Ga (Cmce) | PBEsol | cell volume per atom: 19 Å^3/atom [measured: volume 19.47 Å³/atom (diffraction)]